First-principles data

- Heusler Ru₂NbGa in Fm-3m, No. 225: r2SCAN incompressibility 252 GPa
- titanium diphosphide in I4/mcm, No. 140: r2SCAN incompressibility 137 GPa
- Ti₈SnO in C222₁, No. 20: PBEsol incompressibility 131 GPa
- Mg₃Ru₂ in P4/mbm, No. 127: r2SCAN incompressibility 87 GPa
- CaAcGe₃ in Cmcm, No. 63: r2SCAN incompressibility 59 GPa
- Cs₂Na₂SnSi₁₁As₁₀P₂ in Pm, No. 6: r2SCAN incompressibility 29 GPa
- RbZn2GaSe3S in C2/c: r2SCAN incompressibility 40 GPa
- yttrium cyanamide in R-3c, No. 167: r2SCAN incompressibility 80 GPa
- BaAl₂Se₄ in I-4, No. 82: r²SCAN+rVV10 incompressibility 31 GPa
- CsNaLiBi in P-3m1, No. 164: r²SCAN+rVV10 incompressibility 14 GPa
- Zr₃₆TiAl₁₇C₁₈ in P-6m2, No. 187: r2SCAN incompressibility 129 GPa
- Cu6PdO8 in Immm: r2SCAN incompressibility 132 GPa
- La₄Si₂PO₈Cl in Pnma, No. 62: r²SCAN+rVV10 incompressibility 93 GPa
- Li4HgCd3S6 in P42cm: r²SCAN+rVV10 incompressibility 52 GPa
- Ca₅LaCu₁₆Al₇ in I4mm, No. 107: r2SCAN incompressibility 78 GPa
- Hg₄Ti₆Ta₄O₂₅ in P2, No. 3: r²SCAN+U incompressibility 105 GPa
- hexagonal Laves phase CaMg₂: r2SCAN incompressibility 32 GPa; vs observed: bulk modulus 31.5 GPa (single crystal, Hill average of measured single-crystal elastic constants)
- cadmium monosulfide in C2/m, No. 12: r²SCAN+rVV10 incompressibility 50 GPa; vs observed: CdS (P63mc): bulk modulus 59 GPa
- Ba₁₂Ga₃AlTe₂O₂₄ in Cmmm, No. 65: r²SCAN+rVV10 incompressibility 95 GPa
- spinel cadmium indium selenide: r²SCAN+rVV10 incompressibility 63 GPa
- SrAl₂C₂ in Amm2, No. 38: r2SCAN incompressibility 99 GPa
- Pt5Bi2Sb4 in P-3m1: r²SCAN+D4 incompressibility 91 GPa
- TiRh₃Ga₂ in Cmmm, No. 65: PBEsol incompressibility 214 GPa
- RbZr₄O₂N₃ in P6₃/mmc, No. 194: r2SCAN incompressibility 176 GPa